{"formula": "CdNaP", "sg": "P4/nmm", "xc": "HSE06", "calculated bandgap [eV]": 0.95}
{"formula": "PtWZr6", "sg": "I4/mmm", "case": "-0.8% uniaxial deformation along [110]", "xc": "r2SCAN", "remark": "without LO-TO splitting", "top zone-centre optical mode [cm^-1]": 203}
{"formula": "SrCaAl4O8", "sg": "Pm", "xc": "rigid-ion Morse (force field)", "average volume per atom [Å^3/atom]": 10.7}
{"formula": "CaIn2GaAl", "sg": "I-4m2", "xc": "r2SCAN+SOC", "DOS within ~0.2 eV of EF [states/eV per atom]": 0.221}
{"formula": "CuNi2Zr", "sg": "I-4m2", "xc": "SevenNet-l3i5 (machine-learned potential)", "average volume per atom [Å^3/atom]": 13.7}
{"formula": "AlB3N4", "sg": "P-4m2", "case": "+1.5% uniaxial deformation along [110]", "xc": "GFN1-xTB (tight binding)", "total energy per atom referenced to zero strain [meV per atom]": 2.085, "axial stress under uniaxial loading (tensile positive) [GPa]": 6.246}
{"formula": "Ga3N7Sc4", "sg": "R3m", "xc": "r2SCAN", "crystal density [g/cm^3]": 5.492, "average nearest-neighbor distance [Å]": 2.180, "unit-cell parameter a [Å]": 3.115, "cell parameter along the c axis [Å]": 52.59, "mean bond length between the Ga site and its 6 nearest neighbours [Å]": 2.156}
{"formula": "InNiRuSc", "sg": "F-43m", "xc": "optPBE-vdW", "DOS within ~0.2 eV of EF [states/eV per atom]": 0.386, "avg. Fermi velocity vF [10⁵ m/s]": 3.590, "VRH shear modulus G [GPa]": 54.53, "E_Hill [GPa]": 144.3, "elastic stiffness coefficient c11 [GPa]": 185.5, "elastic stiffness coefficient c12 [GPa]": 111.2}
{"formula": "Sr2PdPt", "sg": "R3m", "xc": "r2SCAN+D3(BJ)", "DOS within ~0.2 eV of EF [states/eV per atom]": 0.660, "avg. Fermi velocity vF [10⁵ m/s]": 2.338}
{"formula": "C2KN2Na", "sg": "C2/c", "xc": "LDA", "remark": "doubtful: it includes the strain energy of another functional's geometry", "enthalpy of mixing ΔH_mix from the Pmmn end members NaCN and KCN [meV per atom]": -2.420}
{"formula": "B4Co2LaRu2Y", "sg": "C222", "case": "uniaxial [100] strain of +1.5%, laterally clamped", "xc": "PBEsol", "DOS within ~0.2 eV of EF [states/eV per atom]": 0.275, "total energy per atom referenced to zero strain [meV per atom]": 3.003, "axial stress under uniaxial loading (tensile positive) [GPa]": 4.878}
{"formula": "PRu2Si", "sg": "P4/mmm", "xc": "vdW-DF2", "elastic stiffness coefficient c33 [GPa]": 304.3, "elastic stiffness coefficient c44 [GPa]": 73.92, "Poisson's ratio (Hill)": 0.293, "speed of sound (longitudinal, polycrystalline) [km s⁻¹]": 6.136, "transverse wave speed cT in a polycrystalline solid [km s⁻¹]": 3.319, "θD from elastic constants [K]": 459.3}
{"formula": "C3TaTiV", "sg": "C2", "xc": "r2SCAN+rVV10", "average volume per atom [Å^3/atom]": 10.0}
{"formula": "O4PbSr3", "sg": "Pm-3m", "case": "same cell size and shape as Sr3CaO4", "xc": "WC", "calculated lowest direct bandgap [eV]": 1.426}
{"formula": "B2Co3Sc", "sg": "P6/mmm", "case": "+3% uniaxial deformation along [11-20]", "experimental value": "unstrained B2Co3Sc (P6/mmm): volume 10.27 Å³/atom (diffraction)", "xc": "r2SCAN+rVV10", "average volume per atom [Å^3/atom]": 10.1}
{"formula": "CdHg3Te4", "sg": "Amm2", "case": "[001]–[100] shear strain: +3.6%", "xc": "PET-MAD-S 1.6 (machine-learned potential)", "remark": "without LO-TO splitting", "top zone-centre optical mode [cm^-1]": 141}
{"formula": "Ge2In", "sg": "C2/m", "xc": "r2SCAN", "DOS within ~0.2 eV of EF [states/eV per atom]": 0.447, "avg. Fermi velocity vF [10⁵ m/s]": 11.55}
{"formula": "Ge8Pb3Si", "sg": "P1", "xc": "PET-OMat-S (machine-learned potential)", "incompressibility [GPa]": 47}
{"formula": "InO (indium(II) oxide)", "sg": "I4/mmm", "case": "pressure: 2 GPa", "xc": "PBEsol on HSE06 bands + spin-orbit coupling", "mean mobility of electrons over crystal directions at 300 K [cm²/(V s)]": 728.5, "in-plane (basal) electron mobility at 300 K [cm²/(V s)]": 507.6, "c-axis electron mobility at 300 K [cm²/(V s)]": 1170, "directionally averaged hole mobility at 300 K [cm²/(V s)]": 83.59, "basal-plane μp at 300 K [cm²/(V s)]": 8.590, "hole mobility along the c axis at 300 K [cm²/(V s)]": 233.6}
{"formula": "Se3Ti2", "sg": "R-3c", "xc": "r2SCAN", "lowest optical-branch frequency at the BZ center (negative for an imaginary mode) [cm^-1]": 86.04}
{"formula": "CaScS2", "sg": "R-3m", "xc": "rev-vdW-DF2", "DOS within ~0.2 eV of EF [states/eV per atom]": 0.421, "avg. Fermi velocity vF [10⁵ m/s]": 5.130}
{"formula": "B2CIr2La", "sg": "I4/mmm", "xc": "PBEsol", "c-axis resistivity–mean free path product [10⁻¹⁶ Ω m²]": 16.38}
{"formula": "AuCd3Pt2", "sg": "P4/mmm", "xc": "MS0", "DOS within ~0.4 eV of EF [states/eV per atom]": 0.272}
{"formula": "F2INbO4", "sg": "P1", "xc": "rVV10", "transverse wave speed cT in a polycrystalline solid [km s⁻¹]": 2.386, "θD from elastic constants [K]": 316.6}